First-principles data

When a 2D form of Sb₂SSeTe (+3% in-plane biaxial strain) is calculated with HSE06@PBE (remark: doubtful), the valence band maximum below the vacuum level is 5.48 eV. We ran r²SCAN on MnCuMg₁₄O₁₆ in P4/mmm (-1.6% biaxial strain parallel to (001)) and found that its magnetic moment is 0.16 μB per atom. When TiAlI6 in R3 is calculated with rVV10, the formation energy per atom is -1.06 eV per atom. When Ni₁₂Li₂As₇ in P6̄ is calculated with PBE, the formation energy per atom is -0.36 eV per atom. When TaLi₇Se₆ in R3 is calculated with MACE-MPA-0 (machine-learned potential), the volume is 20.6 Å^3/atom. We ran r²SCAN on BaHgBi in P63/mmc (at 1 GPa) and found that its a-axis lattice constant is 5.312 Å, its c-axis length is 8.494 Å, its crystal density is 8.752 g/cc, its average nearest-neighbour interatomic distance is 3.288 Å and its average of the 3 shortest interatomic distances from the Hg site is 3.067 Å. When Al₂GaInN₄ in P4̄2m is calculated with PET-OMat-S (machine-learned potential), the modulus of rigidity (Hill average) is 96.97 GPa, the modulus of elasticity (Hill average) is 243.1 GPa, the stiffness matrix element C11 is 250.4 GPa, the stiffness matrix element C12 is 120.6 GPa, the stiffness matrix element C13 is 125.5 GPa and the stiffness matrix element C33 is 237.2 GPa. In the lab, PbTe (Fm-3m) at ambient pressure shows a volume of 29.18 Å³/atom (diffraction). We ran WC on lead monotelluride in Fm3̄m (at 4 gigapascals) and found that its volume is 31.3 Å^3/atom.